crystal	space group	system	theory	remark	result	expt.
rhenium(VI) chloride	#148	-1% uniaxial strain parallel to [0001]	r2SCAN+rVV10	-	electronic density of states near the Fermi level (within about 0.2 eV) 0.500 states/eV per atom; spin polarization around the Fermi energy 99.90 %; maximum site-projected spin moment 0.928 μ_B; strain energy Es 0.420 meV per atom; uniaxial stress (tension positive) -0.407 GPa	-
Zn2SnGeO6	R3	-	GW (G0W0 from PBE)	-	calculated VBM–CBM gap 2.58 eV	-
SrGa2As2	#14	-3% (001) biaxial strain	DFT (PBEsol)	-	strain energy Es 7.900 meV per atom; average in-plane normal stress (+ tensile, − compressive) -1.813 GPa	-
C15 ZrFe2	Fd-3m	-	DFT (PBEsol)	-	V/N 13.8 Å^3/atom	volume = 14.83 Å³/atom (diffraction)
LiBiHfZrO6	I-4	-	RPBE	-	electron effective mass m* 0.48 m0	-
Ge4SeSTe2	P2/m	-	r2SCAN meta-GGA	doubtful: it includes the strain energy of another functional's geometry	ΔHf -0.04 eV per atom	-
Fe3Co2Ni	#123	shear strain of +5.4% between the [100] and [001] directions	r2SCAN meta-GGA	-	electronic density of states near the Fermi level (within about 0.2 eV) 0.825 states/eV per atom; spin polarization around the Fermi energy -67.40 %; maximum site-projected spin moment 3.055 μ_B; strain energy Es 13.43 meV per atom; shearing stress (τ) 6.963 GPa	-
TaWS4	-	two-dimensional structure, uniaxially strained in-plane by +0.75%, normal to a shortest lattice vector	DFT (PBEsol)	-	electronic density of states near the Fermi level (within about 0.2 eV) 0.408 states/eV per atom; strain energy Es 0.537 meV per atom; uniaxial membrane stress (negative in compression) 0.946 N/m	-
TaNbN	#8	+0.8% uniaxial strain parallel to [100]	r2SCAN meta-GGA	-	a 5.342 Å; b-axis length 9.162 Å; cell length c 4.943 Å; calculated density 11.85 g cm⁻³; ⟨dNN⟩ 2.154 Å; shortest Ta nearest-neighbour distance 2.144 Å	-
titanium(IV) oxide	-	two-dimensional structure	DFT (PBE)	-	ionisation energy 7.88 eV	-
Fe8Co7Ni	#123	-	LDA (VWN)	-	magnetization M 2.19 Bohr magnetons per atom	-
MoAl5	#182	+2% uniaxial strain parallel to [0001]	r2SCAN meta-GGA	-	electronic density of states near the Fermi level (within about 0.4 eV) 0.189 states/eV per atom; strain energy Es 5.090 meV per atom; uniaxial stress (tension positive) 5.260 GPa	-